Computed values

| Crystal | Space group | measured | Functional | Remark | Result |
|---|---|---|---|---|---|
| Ti2NbAl2 | Cmmm | - | r²SCAN | - | largest atomic moment 0.70 μB; magnetisation 0.00 T; size of the spin polarisation at Fermi level 0.00 %; lead of parallel spins over the best other order -5 meV per magnetic atom |
| Cu2O(SeO3) | Cc | Cu2O(SeO3) (P213): net moment = 0.143 μB/atom (at 2 K, by SQUID magnetometry, on a single crystal); Cu2O(SeO3) (cubic chiral, P213): ordered moment = 0.92 μB (for Cu, 20 K, neutron powder diffraction) | r2SCAN+U+rVV10 | - | largest atomic moment 0.68 μB; magnetisation 0.00 T; lead of parallel spins over the best other order -10.7 meV per magnetic atom |
| LiCoBr2F | Ibam | - | r2SCAN+U | - | largest atomic moment 2.57 μB; magnetisation 0.00 T; lead of parallel spins over the best other order -48 meV per magnetic atom |
| trigonal Ca3Co2O5 | P-3m1, trigonal | - | r2SCAN+U | the magnetic order is undecided | largest atomic moment 2.64 μB; magnetisation 0.00 T; lead of parallel spins over the best other order 0.0 meV per magnetic atom |
| monoclinic Mo3PN4 | Cm, monoclinic | - | r2SCAN+rVV10 | - | largest atomic moment 1.13 μB; magnetisation 0.00 T; size of the spin polarisation at Fermi level 0.00 %; lead of parallel spins over the best other order -441 meV per magnetic atom |
| rhombohedral FeMoO3 | R3c, rhombohedral | - | r2SCAN+U | the magnetic order is undecided | largest atomic moment 3.86 μB; magnetisation 0.00 T; lead of parallel spins over the best other order -202.9 meV per magnetic atom |
| monoclinic Ru2VO7 | P2/c, monoclinic | - | r2SCAN+rVV10 | - | largest atomic moment 0.90 μB; magnetisation 0.00 T |
| tetragonal Li2CoSn5 | I-42d, tetragonal | - | r²SCAN | - | largest atomic moment 1.39 μB; magnetisation 0.00 T; size of the spin polarisation at Fermi level 0.00 %; lead of parallel spins over the best other order -8 meV per magnetic atom |
| rhombohedral Mg4Hf3VN8 | R-3m, rhombohedral | - | r²SCAN | the magnetic order is undecided | largest atomic moment 0.86 μB; magnetisation 0.07 T; size of the spin polarisation at Fermi level 100 %; lead of parallel spins over the best other order 3 meV per magnetic atom |
| FeO2 | P42/mnm | - | revTPSS | - | largest atomic moment 1.44 μB; magnetisation 0.00 T; lead of parallel spins over the best other order -151 meV per magnetic atom |
| rhombohedral Cs2NaH | R-3m, rhombohedral | - | r2SCAN+rVV10 | - | largest atomic moment 0.06 μB; magnetisation 0.03 T; size of the spin polarisation at Fermi level 22 % |
| LaYIrO5 | C2/m | - | r²SCAN | - | largest atomic moment 0.37 μB; magnetisation 0.00 T; lead of parallel spins over the best other order -62 meV per magnetic atom |
| tetragonal NiPd6Hg5 | P4/mmm, tetragonal | - | r²SCAN | - | largest atomic moment 1.11 μB; magnetisation 0.00 T; size of the spin polarisation at Fermi level 0.00 %; lead of parallel spins over the best other order -11 meV per magnetic atom |
| cubic TiV2O4 | Fd-3m, cubic | - | r2SCAN+U | - | largest atomic moment 2.13 μB; magnetisation 0.00 T; lead of parallel spins over the best other order -210 meV per magnetic atom |
| hexagonal CrPdGe | P-62m, hexagonal | - | r²SCAN | - | largest atomic moment 3.51 μB; magnetisation 0.00 T; size of the spin polarisation at Fermi level 0.00 %; lead of parallel spins over the best other order -57 meV per magnetic atom |
| monoclinic Y2RuO7 | Cm, monoclinic | - | r2SCAN+rVV10 | the magnetic order is undecided | largest atomic moment 1.53 μB; magnetisation 0.00 T; size of the spin polarisation at Fermi level 0.00 %; lead of parallel spins over the best other order -17 meV per magnetic atom |
| monoclinic NiHf2O5 | P21/c, monoclinic | - | r2SCAN+U | - | largest atomic moment 1.64 μB; magnetisation 0.00 T; lead of parallel spins over the best other order -64 meV per magnetic atom |
| MnRuO3(SO4) | P-3 | - | r2SCAN+U+rVV10 | - | largest atomic moment 2.76 μB; magnetisation 0.22 T; size of the spin polarisation at Fermi level 98 %; lead of parallel spins over the best other order -50 meV per magnetic atom |
| monoclinic Cr2SnSe5 | P21/m, monoclinic | - | r2SCAN+rVV10 | the magnetic order is undecided | largest atomic moment 3.09 μB; magnetisation 0.39 T; size of the spin polarisation at Fermi level 100 %; lead of parallel spins over the best other order 0.0 meV per magnetic atom |
| monoclinic BaLa3O3 | Pm, monoclinic | - | r²SCAN | - | largest atomic moment 0.27 μB; magnetisation 0.01 T; size of the spin polarisation at Fermi level 11 % |
| hexagonal NaCuNi3O8 | P63/mmc, hexagonal | - | r2SCAN+U | - | largest atomic moment 1.01 μB; magnetisation 0.00 T; lead of parallel spins over the best other order -34 meV per magnetic atom |
| triclinic TlYbZnCl7 | P-1, triclinic | - | r²SCAN | the magnetic order is undecided | largest atomic moment 0.86 μB; magnetisation 0.04 T; size of the spin polarisation at Fermi level 72 %; lead of parallel spins over the best other order 0.0 meV per magnetic atom |
| monoclinic Ni3VO4(AsO4) | C2/m, monoclinic | - | r2SCAN+U | - | largest atomic moment 1.70 μB; magnetisation 0.00 T; lead of parallel spins over the best other order -3 meV per magnetic atom |
| tetragonal Mn2CoIr | P4/mmm, tetragonal | - | r²SCAN | the magnetic order is undecided | largest atomic moment 3.65 μB; magnetisation 0.36 T; size of the spin polarisation at Fermi level 44 %; lead of parallel spins over the best other order -42 meV per magnetic atom |